DFT results

rhombohedral Zn3HgS3Te (R3m) (+1.6% strain along [1-100], no Poisson relaxation) was studied in DFT-PBEsol, where its energy relative to the unstrained structure equals 1.479 meV per atom and its uniaxial stress (+ tensile, − compressive) equals 1.385 GPa.
LiInSn2O6 (R3) was studied in DFT (r2SCAN), where its average electron effective mass equals 0.27 m0.
Within hybrid DFT (HSE06), wurtzite-derived Mg2SbN3 (Cmc21) is found to have a calculated smallest direct gap of 2.698 eV.
Within r2SCAN+rVV10, tetragonal IrNiRu (I4mm) (same cell size and shape as RuNiCu) is found to have a calculated energy gap of 0.00 eV.
Within DFT-PBEsol, rhombohedral Pd3ZnY2 (R-3m) is found to have a mean atomic volume of 18.1 Å^3/atom.
monoclinic BiAuSr2O6 (C2/m) (-0.8% isotropic strain within the (010) plane) was studied in DFT (r2SCAN), where its cell parameter a equals 11.27 Å, its unit-cell parameter b equals 5.630 Å, its unit cell dimension c equals 5.113 Å, its mass density equals 7.493 g/cm3, its average nearest-neighbor distance equals 2.090 Å and its minimum first-shell distance around Bi equals 2.036 Å.
hexagonal Co5W (P-62m) (same cell size and shape as CuCo5) was studied in HISS (remark: doubtful: the cell isn't fully relaxed), where its mean density of states in a window of roughly ±0.2 eV centred on E_F equals 0.354 states/eV per atom, its DOS spin polarization near E_F equals -27.61 % and its maximum spin magnetic moment on a single atom equals 2.058 μB.
Within GFN1-xTB (tight binding), Ga2Al3P4As (Imm2) (-1.2% biaxial strain in the (010) plane) is found to have an energy relative to the unstrained structure of 2.734 meV per atom and a mean biaxial stress (tension positive) of -1.692 GPa.
Within AM05, orthorhombic Al4AuRhY2 (Amm2) is found to have a ΔE_f of -0.76 eV/atom.
triclinic MoNbW8 (P-1) (-4.5% isotropic strain within the (001) plane) was studied in PET-OMAD-S (machine-learned potential), where its mean atomic volume equals 15.1 Å^3/atom.
SrCdCu2As2 (P-3m1) was studied in DFT-PBEsol, where its mass density equals 6.935 g/cm3, its average nearest-neighbor distance equals 2.613 Å, its cell parameter a equals 4.170 Å, its unit cell dimension c equals 7.583 Å and its average nearest-neighbor distance at the 12-coordinate Cd site equals 2.896 Å.
orthorhombic CoMnLa2Si6 (Amm2) (-1.5% isotropic strain within the (001) plane) was studied in MACE-MPA-0 (machine-learned potential), where its softest optical mode frequency at q = 0 (negative if unstable) equals 97.28 1/cm.
trigonal Sn3TeSe5 (P3m1) was studied in r2SCAN+D3(BJ), where its ΔE_f equals -0.37 eV/atom.
Within TPSSh, cubic RhScTe (F-43m) (+2.25% isotropic strain within the (001) plane) is found to have a mean atomic volume of 21.0 Å^3/atom.
cubic PbSr2 (Fm-3m) was studied in WC, where its mean atomic volume equals 42.4 Å^3/atom. Experiment gives PbSr2 (Pnma) a volume of 38.47 Å³/atom (diffraction).
orthorhombic BiAgNa2 (Cmcm) was studied in DFT-PBEsol, where its mean atomic volume equals 26.7 Å^3/atom.
YAsO3 (R3m) was studied in DFT (r2SCAN), where its mean atomic volume equals 17.4 Å^3/atom.
orthorhombic Ca4SeSF4 (Cmmm) was studied in PBE0, where its calculated energy gap equals 4.69 eV.
FeAl (Cmcm) was studied in hybrid DFT (HSE06), where its ΔE_f equals -0.08 eV/atom. As measured, FeAl (Pm-3m) has a formation enthalpy of -51.1 kJ/mol (298 K).
Within DFT (r2SCAN), orthorhombic AuRbS (Cmcm) is found to have a ΔE_f of -0.89 eV/atom.
monoclinic AgCuGeS2Te (Cm) (+1.5% isotropic strain within the (010) plane) was studied in N12, where its calculated energy gap equals 0.38 eV.
trigonal Ag2Rh3Sb (P-3m1) (+1.2% isotropic strain within the (0001) plane) was studied in r2SCAN+SOC, where its mean atomic volume equals 16.0 Å^3/atom.
orthorhombic Al2GaInN4 (Amm2) was studied in r2SCANh, where its calculated energy gap equals 2.82 eV.
Within vdW-DF2, tetragonal B2NP (P-4m2) is found to have a compression modulus of 207 GPa.